wurtzstannite SnZnCu2S4 / HSE06 hybrid DFT / volume 20.2 Å³/atom; vs lab value: SnZnCu2S4 (I-4): volume 20.02 Å³/atom (293 K, diffraction)
Sr2Pt3LiBi4 (P-4m2) / vdW-DF-C09 / density of states within about 0.2 eV of the Fermi level 0.379 states/eV per atom